Calculated properties

* CsK2LiCl4 (Cmmm): MACE-MPA-0 (machine-learned potential) atomic volume 31 Å^3/atom
* WNi4 (I4/m): HSE06 atomic volume 11 Å^3/atom; vs observed: volume = 11.67 Å³/atom (diffraction)
* CuAuS4Cl2 (C2, #5): vdW-DF3-opt2 atomic volume 23 Å^3/atom
* AuCd-type MoIr, under biaxial strain of +1% in the (001) plane: r2SCAN atomic volume 15 Å^3/atom; vs observed: unstrained MoIr (Pmma): volume = 14.64 Å³/atom (diffraction)
* KTlAg4Nb2S8 (Pm, #6): HSE06 atomic volume 30 Å^3/atom
* Mg4LaY (F-43m, #216), under biaxial strain of -3% in the (110) plane: PBEsol atomic volume 25 Å^3/atom
* ZrTiCu2Si4 (P4mm, #99): HSE06 atomic volume 14 Å^3/atom
* Mg2ZnS3 (P63/mcm, #193): PBEsol+U atomic volume 18 Å^3/atom